First-principles data

According to DFT-r2SCAN, BaSO4 [I-42m] has a ρ of 3.88 g cm⁻³, a formation energy with respect to competing phases of 48 meV/atom and a cohesive energy of 5.13 eV atom⁻¹. Measurements on BaSO4 (Pnma) find a cohesive energy of 2929 kJ/mol (298 K, enthalpy of atomisation at 298.15 K). Measurements on BaSO4 (rhombic, Pnma) find a density of 4.5 g/cm³.
At the r2SCAN+rVV10 level, PbSn2O6 [P42/mnm] shows a ρ of 7.91 g cm⁻³, a formation energy with respect to competing phases of 10 meV/atom and a cohesive energy of 4.65 eV atom⁻¹.
At the DFT-r2SCAN level, AgLaO2 [R-3m, #166] shows a formation enthalpy of -2.38 eV atom⁻¹.
According to r2SCAN, with faces that a learned potential relaxed and DFT didn't, InNi2Nd2 [Cmmm, #65] (face: (0 1 0)) has an E_form of a 5 nm particle from MLFF-relaxed slabs not re-relaxed in DFT of -0.234 eV atom⁻¹.
According to VASP (PBE, initial state), a surface with HS–Si(O)–O–Si–H dimers at a strain of +1% has an O 1s core-level shift of -0.28 eV, a 2p core-level shift (CLS) of the left silicon atom of 0.91 eV and a ΔE_B(Si 2p) of the right atom of 0.36 eV.
At the r2SCAN+rVV10 level, orthorhombic MoB shows a formation enthalpy of -0.53 eV atom⁻¹. When MoB (I41/amd) is measured, the formation enthalpy is -103.9 kJ/mol, or -0.5384 eV/atom (powder, 298 K).
According to DFT-PBE, the PtBa(10-10) surface [P6_3/mmc, #194] has a workfunction of 1.79 eV.
According to DFT-r2SCAN, MoTaS4 [Pmma, #51] has a maximum on-site magnetic moment of 0.27 μB, a saturation magnetisation μ_0M_s of 0.00 T and a lowest energy among non-FM spin configurations, referenced to FM of -13.4 meV per magnetic atom.
According to r2SCAN+rVV10, the Ga2S3(001) surface [I-4m2, #119] has an ionisation energy I at the semilocal level of 6.33 eV and an EA (semi-local DFT) of 4.58 eV.
At the r2SCAN+rVV10 level, the Cd2BaP2(20-21) surface [P-3m1, #164] shows a surface formation energy of 0.72 J/m².
According to DFT-r2SCAN, BiLi3O3 [R-3, #148] has a net magnetic moment μ of 0.00 μ_B/atom.
At the VASP (PBEsol with hybrid band edges) level, CuI:Li ([Li] = 10^16 cm⁻³, growth temperature 200 °C, anion share 0.69) shows a common logarithm of the number of holes per cubic centimeter of 18.53, an acceptor level measured from the valence-band edge of 0.150 eV, a log10 of the compensating charge density in cm⁻³ of 16.51 and a supersaturation of the dopant of -0.485 eV.
According to DFT-r2SCAN, the Al2Pt2Ba(001) surface [P4/nmm, #129] has a surface formation energy of 0.84 J/m².
At the DFT code (PBE, five facets) level, AgZn (B2) at Zn richness 0.32 shows a surface share of the most exposed facets of 51.6 %, an average work function of 4.41 eV, a spread of work function values of 161 meV and a mean surface stress of 1.66 N/m.
According to DFT-HSE06, As2TeSe2 [P2_1/c, #14] has a theoretical E_g^dir of 1.86 eV.
At the DFT-r2SCAN level, TcCuO4 [Fd-3m, #227] shows a formation enthalpy of -1.24 eV atom⁻¹.